{"formula": "mercuric sulfate (HgSO4)", "sg": "#31", "xc": "PET-OMATPES (a learned potential that was trained on r2SCAN), at its own relaxed structure and not DFT's", "E_form [eV/atom]": -1.12, "measured": "formation enthalpy = -707.4 kJ/mol (powder, standard thermochemical table)"}